First-principles data

3C-silicon carbide in F-43m, No. 216
functional: PBEsol+D3(BJ)
average volume per atom: 10 A^3/atom
lab value: volume = 10.35 Å³/atom (diffraction)

θ-Ga2Cu in P4/mmm, No. 123, under biaxial strain of +1.5% in the (001) plane
functional: DFT (PBEsol)
remark: without LO-TO splitting
ω_max(Γ): 249 cm-1

CuPt-ordered In2AsSb in R3m, +0.75% biaxial strain in the (10-10) plane
functional: DFT (PBEsol)
perpendicular strain ε⊥ along the (10-10) normal: -0.597 %

P2Se3 (diphosphorus triselenide), nanosheet, in-plane uniaxial ε = +1%, ⊥ shortest lattice translation
functional: DFT (r2SCAN)
remark: doubtful: the k-points may have missed a band edge, or a crossing of bands
ionisation energy: 5.6 eV

InGa3Te4 in P3m1
functional: PET-MAD-S 1.6+D3(BJ) (machine-learned potential)
VRH shear modulus G: 17.32 GPa
VRH-averaged elastic modulus E: 43.14 GPa
single-crystal elastic constant C11: 69.73 GPa
single-crystal elastic constant C12: 19.84 GPa
single-crystal elastic constant C13: 9.61 GPa
single-crystal elastic constant C33: 45.35 GPa

NiPdRuSi6 in P3m1, No. 156
functional: MACE-MPA-0 (machine-learned potential)
average volume per atom: 15 A^3/atom

CaSe (calcium selenide) in Fm-3m, No. 225
functional: MACE-MPA-0+D3(BJ) (machine-learned potential)
average volume per atom: 26 A^3/atom

alpha-quartz SiO2 in P3221, +0.8% biaxial strain in the (0001) plane
functional: non-SCC DFTB (tight binding)
average volume per atom: 12 A^3/atom
lab value: unstrained SiO2 (P3221): volume = 13.03 Å³/atom (diffraction)

BaSrTi2O6 (BST50) in Cm, No. 8
functional: DFT (PBEsol)
theoretical E_gap: 2.1 eV
lab value: Ba0.5Sr0.5TiO3 (alloy, Pm-3m): optical gap = 3.96 eV (film)

Sn2V in Fddd, No. 70, uniaxially strained by +1.6% along [010]
functional: DFT (PBE)
DOS within ~0.4 eV of EF: 0.694 states/eV per atom

Sn2In2Ag in I4/mmm, No. 139
functional: PET-OMAD-S (machine-learned potential)
incompressibility: 51 GPa

InAlP2 in P3m1, -0.5% biaxial strain in the (0001) plane
functional: PBE+D3
average volume per atom: 23 A^3/atom

IrTiO4 in P21/c, No. 14, uniaxially strained by -0.5% along [001]
functional: DFT (PBEsol)
length of lattice vector a: 5.514 Å
b lattice parameter: 4.631 Å
unit cell dimension c: 5.429 Å
ρ: 8.008 g/cm^3
average nearest-neighbor distance: 1.942 Å
minimum first-shell coordination distance d_min of O: 1.935 Å

YAlO3 (yttrium orthoaluminate) in R-3c, No. 167, under biaxial strain of +1% in the (0001) plane, other dimensions fixed
functional: DFT (PBEsol)
static dielectric constant ε0: 70
lab value: unstrained YAlO3 (Pnma): static permittivity = 16 (298 K)

ordered In0.5Ga0.5N in Cm, No. 8, uniaxial ε_[010] = -1.5%, ε⊥ = 0
functional: GLLB-SC
hole eff. mass (directional harmonic avg.): 0.371 mₑ

SnK4P2 in R-3m, No. 166
functional: PET-OMat-S (machine-learned potential)
ΔHf: -0.2 eV per atom

Mn3CoLi2O8 in R-3m, No. 166, uniaxially strained by +1% along [11-20]
functional: DFT (PBE)
average volume per atom: 10 A^3/atom

AlB3N4 in C2/m, No. 12, at a pressure of 4 GPa
functional: r2SCAN+rVV10
theoretical E_gap: 2.4 eV

vacancy-ordered double perovskite cesium hexaiodostannate, under biaxial strain of +0.5% in the (110) plane
functional: DFT (PBE)
ρ: 4.329 g/cm^3
average nearest-neighbor distance: 3.208 Å
minimum first-shell coordination distance d_min of I: 2.911 Å
largest I–ligand distance in the first coordination shell: 2.913 Å
perpendicular strain ε⊥ along the (110) normal: -0.334 %

RuZrN2 in P-3m1, No. 164
functional: DFT (PBE)
ΔHf: -0.4 eV per atom

Ni5PtFeMn in Immm, No. 71, uniaxially strained by +1% along [001]
functional: DFT (PBEsol)
average volume per atom: 11 A^3/atom

ZrP in P63/mmc, on the lattice of ZrAs
functional: PET-OMat-S (machine-learned potential)
remark: without LO-TO splitting
ω_max(Γ): 326 cm-1

ZrO2 (zirconium dioxide) in P42/nmc, No. 137, under biaxial strain of -1.5% in the (100) plane
functional: HSE06@PBE
theoretical E_gap: 6.0 eV
lab value: unstrained ZrO2 (tetragonal, P42/nmc): band gap = 5.8 eV

Ga5CoY in P4/mmm, No. 123, under biaxial strain of +1.5% in the (001) plane
functional: DFT (PBE)
DOS within ~0.2 eV of EF: 0.313 states/eV per atom
E_strain: 3.793 meV per atom
direction-averaged in-plane stress σip (positive for tension): 2.442 GPa